{"compound": "cubic RuBaO3", "system": "ε_[111] = +2%, uniaxial", "method": "r²SCAN", "remark": "doubtful", "near-Fermi-level density of states (DOS, window half-width ≈ 0.2 eV) [states/eV per atom]": 0.245, "highest spin magnetic moment among all atomic sites [Bohr magnetons]": 1.605}
{"compound": "SnO", "system": "2D sheet, isotropic in-plane strain of +6%", "method": "GGA-PBEsol", "energy difference ΔE with respect to the unstrained lattice [meV atom⁻¹]": 51.02, "mean normal membrane stress (tension positive) [N/m]": 3.192}
{"compound": "BaSrMn2O6", "space_group": "P-6m2", "system": "spins ferromagnetic", "method": "GGA-PBEsol", "ΔHf [eV per atom]": -2.33}
{"compound": "In2Ga2PSb3", "space_group": "R3m", "method": "GGA-PBE", "atomic volume [Å3/atom]": 31.2}
{"compound": "Ga3Zn3Pt4", "space_group": "P2/m", "system": "(001) in-plane biaxial strain of +0.8%", "method": "GGA-PBE", "near-Fermi-level density of states (DOS, window half-width ≈ 0.2 eV) [states/eV per atom]": 0.372, "energy difference ΔE with respect to the unstrained lattice [meV atom⁻¹]": 1.188, "mean in-plane stress σ∥ (positive = tensile) [GPa]": 1.498}
{"compound": "Janus SnSSe", "space_group": "P3m1", "system": "(0001) in-plane biaxial strain of -0.5%", "method": "GW (G0W0 from PBE)", "calculated min. direct gap [eV]": 1.949}
{"compound": "PbK2IF6", "space_group": "Fm-3m", "method": "PET-MAD-S 1.6 (machine-learned potential)", "ΔHf [eV per atom]": -2.08}
{"compound": "In7P6As", "space_group": "Imm2", "system": "-0.5% uniaxial strain along [001]", "method": "PET-OMat-S (machine-learned potential)", "energy difference ΔE with respect to the unstrained lattice [meV atom⁻¹]": 0.104, "uniaxial stress σ (positive in tension) [GPa]": -0.254}
{"compound": "AlIn7As8", "space_group": "Pmm2", "system": "(001) in-plane biaxial strain of +4.5%", "method": "WC", "atomic volume [Å3/atom]": 28.9}
{"compound": "Ca2ZrTiO6", "space_group": "P4/mmm", "method": "GGA-PBEsol", "elastic stiffness coefficient c33 [GPa]": 352.6, "elastic stiffness coefficient c44 [GPa]": 75.91}
{"compound": "RuTiP", "space_group": "P-62m", "method": "r²SCAN", "near-Fermi-level density of states (DOS, window half-width ≈ 0.2 eV) [states/eV per atom]": 0.702}
{"compound": "Tm2Fe2CoPb5", "space_group": "Ibam", "method": "GGA-PBE", "ΔHf [eV per atom]": 0.15}
{"compound": "CrKNa2F6", "space_group": "Fm-3m", "method": "PBE+U", "magnetic moment [μB per atom]": 0.30}
{"compound": "Al4Ga3InN8", "space_group": "Cm", "system": "ε_[001] = +1%, uniaxial", "method": "r²SCAN", "calculated band gap Eg [eV]": 2.52}
{"compound": "fluorite MgF2", "space_group": "Fm-3m", "method": "GGA-PBE", "remark": "without LO-TO splitting", "ω_max(Γ) [cm^-1]": 385, "expt.": "MgF2 (P42/mnm): highest zone-centre phonon 515 cm⁻¹ (polarized Raman scattering at room temperature)"}
{"compound": "CeAg2P2", "space_group": "P4/nmm", "method": "GGA-PBEsol", "ΔHf [eV per atom]": -0.40}
{"compound": "SnZrS4", "space_group": "P2/m", "method": "PBE+D3(BJ)", "atomic volume [Å3/atom]": 22.3}
{"compound": "PdIrGe", "space_group": "P6_3/mmc", "method": "GGA-PBE", "calculated band gap Eg [eV]": 0.00}
{"compound": "BiSbSe3", "system": "2D sheet, isotropic in-plane strain of +2%", "method": "DFT-LDA", "lowest zone-center optical phonon frequency (negative if imaginary) [cm^-1]": 48.38}
{"compound": "Zn2SnGeO6", "space_group": "R3", "system": "+1.5% biaxial strain in the (10-10) plane", "method": "GGA-PBE", "conduction-band effective mass [mₑ]": 0.19}
{"compound": "CoSi", "space_group": "Fm-3m", "method": "GGA-PBEsol", "near-Fermi-level density of states (DOS, window half-width ≈ 0.2 eV) [states/eV per atom]": 0.717, "average band velocity magnitude at EF [10⁵ m/s]": 4.451, "energy relative to the P213 phase [meV atom⁻¹]": 760.8}
{"compound": "BSb", "system": "2D sheet, isotropic in-plane strain of +2.4%", "method": "PBE+D3(BJ)", "ionization potential (IP) [eV]": 4.61}
{"compound": "TaTe2", "space_group": "Pnma", "method": "r²SCAN+D3(BJ)", "near-Fermi-level density of states (DOS, window half-width ≈ 0.4 eV) [states/eV per atom]": 0.495}
{"compound": "Sc3AlGaN5", "space_group": "Imm2", "system": "+2.25% biaxial strain in the (010) plane, other dimensions held", "method": "r²SCAN", "lowest zone-center optical phonon frequency (negative if imaginary) [cm^-1]": -70.28, "mean electronic dielectric constant ε∞": 8.119, "long-wavelength index of refraction (isotropic average)": 2.849}
{"compound": "TaNb2ZrSi8", "space_group": "C222", "system": "(001) in-plane biaxial strain of +3.6%", "method": "PET-OMAD-S (machine-learned potential)", "energy difference ΔE with respect to the unstrained lattice [meV atom⁻¹]": 42.74, "mean in-plane stress σ∥ (positive = tensile) [GPa]": 11.99}
{"compound": "TaWMoP3", "space_group": "P3m1", "system": "+1.5% uniaxial strain along [0001]", "method": "DFT-LDA", "energy difference ΔE with respect to the unstrained lattice [meV atom⁻¹]": 3.616, "uniaxial stress σ (positive in tension) [GPa]": 5.448}
{"compound": "GeSi5", "space_group": "P3m1", "method": "GGA-PBE", "elastic stiffness coefficient c33 [GPa]": 183.1, "elastic stiffness coefficient c44 [GPa]": 56.94}
{"compound": "MoSTe", "space_group": "R3m", "system": "at 2 GPa", "method": "TASK", "conduction-band effective mass [mₑ]": 0.52}
{"compound": "Ta2AlScO8", "space_group": "Imm2", "method": "HSE", "calculated min. direct gap [eV]": 4.282}
{"compound": "TiWO4", "space_group": "I-4m2", "system": "(001) in-plane biaxial strain of -1%", "method": "PET-MAD-S 1.6 (machine-learned potential)", "atomic volume [Å3/atom]": 11.0}
{"compound": "PtNi2GeSi2", "space_group": "Pmm2", "system": "at 8 GPa", "method": "PET-OMat-S (machine-learned potential)", "atomic volume [Å3/atom]": 12.7}
{"compound": "fluorite-type NiSi2", "system": "ε_[110] = -1%, uniaxial", "method": "GGA-PBEsol", "remark": "without LO-TO splitting", "ω_max(Γ) [cm^-1]": 340}